| compound | symmetry | system | method | result | expt. |
|---|---|---|---|---|---|
| ordered W₀.₈Mo₀.₂ | C2/m | (100)-oriented surface, 6.4 Å film | PBEsol | density of states within about 0.2 eV of the Fermi level 1.021 states/eV per atom | - |
| Ta₃Ti | Fm-3m | (110)-oriented surface, 4.7 Å film | EAM (force field) | surface energy 1.78 J/m2 | - |
| TiO₂ | Pnma | (001)-oriented surface, 4.5 Å film | LDA+U | ionization energy 6.38 eV | TiO2 (P42/mnm): ionisation energy 7.36 eV (single crystal, (001) face, photoelectron spectroscopy) |
| PbSnO₂ | Pmma | sheet, 1 layer | rev-vdW-DF2 | formation energy -1.28 eV/atom | - |
| Ge2SiN4 | P21/m | O substituting for N (site 3 of 4), 1 in 16 | PBE | lattice constant a 7.999 Å; lattice constant b 3.057 Å; lattice constant c 8.018 Å; mean distance from the doped site to its 3 nearest neighbours 1.889 Å; change in volume per atom 1.686 % | - |
| wurtzite GaSb | P6₃mc | (11-20)-oriented surface, 6.5 Å film | revPBE+D3(BJ) | ionization energy 4.83 eV | GaSb (F-43m): ionisation energy 4.91 eV |
| Hf3ZrSe8 | P2/m | sheet, 1 layer | PBE+D3(BJ) | formation energy -1.23 eV/atom | - |
| ordered Mg₀.₅Zn₀.₅O | R-3m | - | PBE | computed smallest direct gap 2.963 eV | Mg0.5Zn0.5O (alloy, P63mc): band gap 4.5 eV (film) |